DFT results

LDA predicts that PbHgSe$_2$ (#156) has a heat of formation of -0.19 eV atom⁻¹.
PBE+U gives CrCoCa$_2$O$_5$ (#9) a heat of formation of -2.53 eV atom⁻¹.
When SiC (F-43m) is measured, the formation enthalpy is -65.3 kJ/mol (cubic, beta, 298.15 K). PW91 predicts that 3C-SiC (#216) (remark: doubtful: it includes the strain energy of another functional's geometry) has a heat of formation of -0.28 eV atom⁻¹.
LDA gives Pt$_3$FeMn$_2$ (#65) a heat of formation of -0.12 eV atom⁻¹.
PET-OMAD-S (machine-learned potential) predicts that TiSiC$_2$ (#156) (P3m1 ordered phase, 12% dissimilar pairs) has a heat of formation of -0.15 eV atom⁻¹.
GGA-PBEsol gives Zr$_2$SC MAX phase (#194) a heat of formation of -1.52 eV atom⁻¹.
GGA-PBEsol gives IrTa$_3$Si$_4$ (#6) a heat of formation of -0.40 eV atom⁻¹.
r²SCAN+D3(BJ) gives GaAuO$_2$ (#123) a heat of formation of -0.50 eV atom⁻¹.
r²SCAN+rVV10 predicts that HfWCSi (#160) (remark: doubtful: it includes the strain energy of another functional's geometry) has a heat of formation of -0.33 eV atom⁻¹.
PBE+D3(BJ) predicts that NbLuSe$_4$ (#187) has a heat of formation of -0.90 eV atom⁻¹.
r²SCAN predicts that SbVC$_2$ (#186) has a heat of formation of 0.73 eV atom⁻¹.
MACE-MPA-0 (machine-learned potential) gives NbSnS$_2$Se$_2$ (#156) (remark: doubtful: it includes the strain energy of another functional's geometry) a heat of formation of -0.46 eV atom⁻¹.
Measurements on CdTe (F-43m) find a formation enthalpy of -101 kJ/mol (at 298 K, by metal solution calorimetry). PET-MAD-S 1.6 (machine-learned potential) gives CdTe a heat of formation of -0.58 eV atom⁻¹.
PBE+D3(BJ) gives Ga$_4$Te$_2$SeS (#156) a heat of formation of -0.44 eV atom⁻¹.
SevenNet-0 (machine-learned potential) predicts that Nb$_2$Se$_3$Te (#164) (P$\bar{3}$m1 ordered phase, 5% dissimilar pairs) (remark: doubtful: it includes the strain energy of another functional's geometry) has a heat of formation of -0.73 eV atom⁻¹.
GGA-PBE predicts that HfGe$_2$SiO$_8$ (#71) has a heat of formation of -2.19 eV atom⁻¹.